Ag3VO4 [C2/c] by r2SCAN (remark: doubtful) -> electron effective mass m* 1.68 m_0
Al₂GaSb₅Sc₂ [No. 8], Cm ordering, 50% unlike pairs by PET-OMat-S+D3(BJ) (machine-learned potential) -> ω_max(Γ) of the simulation cell 316.2 cm^-1, ΔE vs. Imm2 order 2.302 meV/atom
MoO₆Sr₂Ti [No. 87] by LDA (remark: doubtful) -> largest on-site spin moment 0.000 Bohr magnetons
galena (lead(II) sulfide) [No. 225] by LDA -> mean atomic volume 24.8 Å^3/atom; vs measured: volume = 26.06 Å³/atom (250 K, diffraction)
AgGa₂Ge₂Mg [No. 156] by PET-OMat-S (machine-learned potential) -> min. optical phonon freq. at Γ (imag. as negative) 57.40 cm^-1
germanium monoselenide, 2D sheet, +0.8% uniaxial strain along the shortest lattice vector by LDA -> directional harmonic mean hole mass ⟨1/m_h*⟩⁻¹ 0.121 m_0
SbSeTeTl [No. 25], at the lattice parameters of TlSbSTe by rVV10 -> nearest-neighbor distance averaged over all atoms 3.058 Å, avg. NN distance at the Se site (6 neighbors) 3.065 Å
AlGa₃Mn₄ [No. 47], at the lattice parameters of Ti₄Ga₃Al by PBEsol -> nearest-neighbor distance averaged over all atoms 2.771 Å, avg. NN distance at the Mn site (12 neighbors) 2.784 Å